DFT results

PBE gives tetragonal Y₂InN₃ (I4/mmm, no. 139) (fixed Sc₂InN₃ cell) an average nearest-neighbor distance of 2.273 angstrom and an average distance from the Y site to its 6 nearest neighbors of 2.288 angstrom.

AM05 gives tetragonal ordered Mo₀.₅W₀.₅ (P4/mmm, no. 123) a cell volume per atom of 15.9 Å³/atom.

PBEsol gives hexagonal Zr₃C₂ (P6₃/mmc, no. 194) (P = 2 GPa) a cell volume per atom of 15.2 Å³/atom.

PBEsol gives hexagonal TaAl (P-6m2, no. 187) a cell volume per atom of 16.9 Å³/atom.

PBEsol gives orthorhombic Mg₃PAs (Pmm2, no. 25) ((010) in-plane biaxial strain of +1.5%) (remark: without LO-TO splitting) a highest Γ-point phonon frequency of 355 1/cm.

optB88-vdW gives rhombohedral MoSiC₂ (R3m, no. 160) a ΔH_f of 0.22 eV atom⁻¹.

PBE predicts that trigonal ordered AlP₀.₅As₀.₅ (P3m1, no. 156) (P = 2 GPa) has a relative change in volume ΔV/V_0 of -2.510 %.

Experimentally, unstrained LaCo5 (P6/mmm) has a volume of 14.96 Å³/atom (diffraction). PET-OMat-S (machine-learned potential) gives CaCu5-type LaCo₅ ((11-20) in-plane biaxial strain of +1.2%) a cell volume per atom of 14.5 Å³/atom.

PET-OMat-S (machine-learned potential) predicts that Zr2NP (R-3m) has a cell volume per atom of 15.2 Å³/atom.

LDA predicts that a nanosheet of BiSbSe₃ has a conduction-band effective mass of 0.10 m₀.

SCAN gives tetragonal ordered AlAs₀.₅Sb₀.₅ (P-4m2, no. 115) a hole conductivity effective mass (directional harmonic mean) of 0.212 m₀.

rev-vdW-DF2 gives tetragonal Fe₃CoTe₄ (P-4m2, no. 115) ((001) in-plane biaxial strain of -1.5%) a (001) out-of-plane strain of 1.321 %.

LDA gives LaTiAl2O6 (I-42m) (on the lattice of LaYAl2O6) a calculated energy gap of 0.00 eV.

PBEsol gives tetragonal CsCuO (I4/mmm, no. 139) (remark: doubtful) a hole conductivity effective mass (directional harmonic mean) of 3.233 m₀.

PBE gives orthorhombic CSe₂ (Ima2, no. 46) a calculated energy gap of 1.12 eV.

PBEsol predicts that orthorhombic BaPbZr₂O₆ (Pmm2, no. 25) (under uniaxial strain of +1% in the [001] direction) has a longest Zr–X distance (X = first-shell neighbor) of 2.192 angstrom and a ⟨ε_⊥⟩ of -0.251 %.